## In6AlSb5As2 [R3m]
DFT (PBEsol) results
mean atomic volume: 32 A^3/atom

## RuIr [P4/mmm], +1.5% biaxial strain in the (001) plane
MACE-MPA-0 (machine-learned potential) results
mean atomic volume: 14 A^3/atom

## SiO₂ [#12]
non-SCC DFTB (tight binding) results
mean atomic volume: 9 A^3/atom
expt.: SiO2 (P3221): volume = 12.54 Å³/atom (diffraction)

## Lu2CdSe4 [Fd-3m]
DFT (PBEsol) results
mean atomic volume: 27 A^3/atom

## CsBa [C2/m]
DFT (PBEsol) results
mean atomic volume: 77 A^3/atom

## GeSi2O6 [C2]
MS2 results
mean atomic volume: 13 A^3/atom

## MoSeS [C2/m], +1% biaxial strain in the (100) plane
PBE+D3(BJ) results
mean atomic volume: 19 A^3/atom

## IrPdNi₂Si₄ [#6]
DFT (PBEsol) results
mean atomic volume: 13 A^3/atom

## TiAl [#187]
DFT-LDA results
mean atomic volume: 16 A^3/atom

## ordered Ta₀.₅Nb₀.₅Ru₃ [#123], -1.5% uniaxial strain along [100]
DFT (PBEsol) results
mean atomic volume: 14 A^3/atom

## BAlN₂ [#156]
DFT (PBEsol) results
mean atomic volume: 8 A^3/atom

## BiSbSeTe2 [Cm], +2% biaxial strain in the (001) plane
PBE+D3(BJ) results
mean atomic volume: 31 A^3/atom

## Fe₂CoNi [#123]
MEAM (force field) results
remark: doubtful: it relaxed to a cell whose proportions differ from the given one's by over 8%
mean atomic volume: 12 A^3/atom

## Ba2TiPbO6 [P4/mmm]
r2SCAN meta-GGA results
mean atomic volume: 14 A^3/atom

## AgGaS₂ [#187]
DFT-LDA results
mean atomic volume: 21 A^3/atom
expt.: AgGaS2 (I-42d): volume = 21.30 Å³/atom (diffraction)

## ordered HgS₀.₇₅Se₀.₂₅ [#6]
r2SCAN meta-GGA results
mean atomic volume: 27 A^3/atom

## Fe2PtPdNi4 [Pmmm], +2% biaxial strain in the (001) plane
EAM (force field) results
mean atomic volume: 12 A^3/atom

## rutile SnO₂, +1% biaxial strain in the (001) plane
DFT (PBE) results
mean atomic volume: 13 A^3/atom
expt.: unstrained SnO2 (P42/mnm): volume = 11.91 Å³/atom (diffraction)

## Ba₂SbTaO₆ [#123]
r2SCAN meta-GGA results
mean atomic volume: 15 A^3/atom

## ordered Mg₀.₇₅Zn₀.₂₅O [#221]
DFT (PBEsol) results
mean atomic volume: 10 A^3/atom

## ordered MoS₁.₂₅Se₀.₇₅ [#6], Pm order with 55% unlike pairs
SevenNet-l3i5+D3(BJ) (machine-learned potential) results
mean atomic volume: 18 A^3/atom

## ordered AlAs₀.₇₅Sb₀.₂₅ [#160], +2% biaxial strain in the (0001) plane
PBE+D3(BJ) results
mean atomic volume: 25 A^3/atom

## PbGe₇ [#156]
DFT (PBE) results
mean atomic volume: 26 A^3/atom

## ordered CoS₀.₅Se₀.₅ [#156]
DFT-LDA results
mean atomic volume: 16 A^3/atom

## HfTa₃Si₄ [#6]
MACE-MPA-0 (machine-learned potential) results
mean atomic volume: 16 A^3/atom

## InAlO₃ [#8], -1% biaxial strain in the (010) plane
MACE-MPA-0 (machine-learned potential) results
mean atomic volume: 12 A^3/atom

## TaMoC₂ [#44]
SevenNet-0 (machine-learned potential) results
mean atomic volume: 11 A^3/atom

## Sn2GeSiO8 [C2], -1% biaxial strain in the (001) plane
DFT (PBEsol) results
mean atomic volume: 16 A^3/atom

## TiSnS₄ [#164]
PBE+D3(BJ) results
mean atomic volume: 20 A^3/atom

## bcc Ta
MACE-MPA-0 (machine-learned potential) results
mean atomic volume: 18 A^3/atom
expt.: volume = 18.06 Å³/atom (diffraction)

## LuBa₂Cu₃O₆ [#123], -0.8% biaxial strain in the (001) plane
PET-MAD-S 1.6 (machine-learned potential) results
mean atomic volume: 14 A^3/atom
expt.: unstrained LuBa2Cu3O6 (P4/mmm): volume = 14.55 Å³/atom (diffraction)

## MnFeNiO₄ [#74], +1.6% uniaxial strain along [100]
MACE-MPA-0 (machine-learned potential) results
mean atomic volume: 11 A^3/atom